RhSi3Sm (I4mm, #107) was studied in PBEsol, at 300 K with vibrations, where its volume at 300 K with vibrations by PBEsol equals 17.10 Å³ per atom. Within PBEsol, at 300 K with vibrations, Au3Ge5Sr2 (Ibam, #72) is found to have a volume at 300 K with vibrations by PBEsol of 21.46 Å³ per atom. Within PBEsol, at 300 K with vibrations, TiTaB4 (Immm) is found to have a volume at 300 K with vibrations by PBEsol of 8.79 Å³ per atom. Ir2Si2Th (I4/mmm, #139) was studied in PBEsol, at 300 K with vibrations, where its volume at 300 K with vibrations by PBEsol equals 16.96 Å³ per atom. InNi2Tb (Fm-3m, #225) was studied in PBEsol, at 300 K with vibrations, where its volume at 300 K with vibrations by PBEsol equals 16.74 Å³ per atom. CGe3Mo5 (P6_3/mcm, #193) was studied in PBEsol, at 300 K with vibrations, where its volume at 300 K with vibrations by PBEsol equals 13.90 Å³ per atom. B6Pr (Pm-3m, #221) was studied in PBEsol, at 300 K with vibrations, where its volume at 300 K with vibrations by PBEsol equals 10.15 Å³ per atom. Experimentally, it has a volume of 10.00 Å³/atom (diffraction). Al4CO4 (Cmc2_1, #36) was studied in PBEsol, at 300 K with vibrations, where its volume at 300 K with vibrations by PBEsol equals 12.58 Å³ per atom. In the lab, it shows a volume of 12.46 Å³/atom (diffraction). Within PBEsol, at 300 K with vibrations, Ti3ReB6 (Amm2) is found to have a volume at 300 K with vibrations by PBEsol of 9.04 Å³ per atom. B2Nb (P6_3/mmc, #194) was studied in PBEsol, at 300 K with vibrations, where its volume at 300 K with vibrations by PBEsol equals 10.35 Å³ per atom. Within PBEsol, at 300 K with vibrations, Er2Hg6Na (P6/mmm, #191) is found to have a volume at 300 K with vibrations by PBEsol of 23.09 Å³ per atom. BeIr3P2Zr3 (P-62m, #189) was studied in PBEsol, at 300 K with vibrations, where its volume at 300 K with vibrations by PBEsol equals 14.93 Å³ per atom.